Computed values

Within DFT-HSE06, C4CrHfZr2 (P1, triclinic) (Cm atomic arrangement) is found to have a computed band gap of 0.00 eV.

Within rev-vdW-DF2, selenium(IV) oxide (P4_2/mbc, tetragonal) (under 4.5 GPa pressure) is found to have a computed band gap of 3.43 eV.

Within DFT-HSE06, O6ThTiZr (Cm, monoclinic) (uniaxial strain ∥ [100]: -1.6%) is found to have a computed band gap of 5.03 eV.

PZO (R-3, rhombohedral) was studied in N12-SX, where its computed band gap equals 4.05 eV.

Within LDA (VWN), InSSb (C2/m, monoclinic) is found to have a computed band gap of 0.75 eV.

Zn2PN3 (Cmc21) (+2.4% uniaxial strain along [100]) was studied in DFT-PBEsol, where its computed band gap equals 2.62 eV. Experimentally, unstrained Zn2PN3 (Cmc21) has a band gap of 3.7 eV (powder, diffuse reflectance).

Within PBEsol+DMFT, CrS4Zn2 (Ama2, orthorhombic) is found to have a computed band gap of 0.00 eV.

Cs2HKO8Se2 (C2/m, monoclinic) was studied in PBEsol+D3(BJ), where its computed band gap equals 4.12 eV.

Within DD-RSH-CAM, 2H-tungsten diselenide ([1-100], [11-20] shear strain component = +3.38%) is found to have a computed band gap of 1.48 eV. Experimentally, unstrained WSe2 (P63/mmc) has a band gap of 1.2 eV (indirect).

B2Ni2Y (Fddd, orthorhombic) (uniaxial strain ∥ [001]: -2%) was studied in r2SCAN+SOC, where its computed band gap equals 0.00 eV.

Within HSE06+D3, naphthalene (C10H8) (under 0.5 GPa pressure) is found to have a computed band gap of 3.93 eV. As measured, C10H8 (P21/c) at ambient pressure has a band gap of 5.5 eV (upper end of the quoted range of measured gaps).

Within SOGGA11-X, O8Sb2SnSr (C2/m, monoclinic) is found to have a computed band gap of 5.33 eV.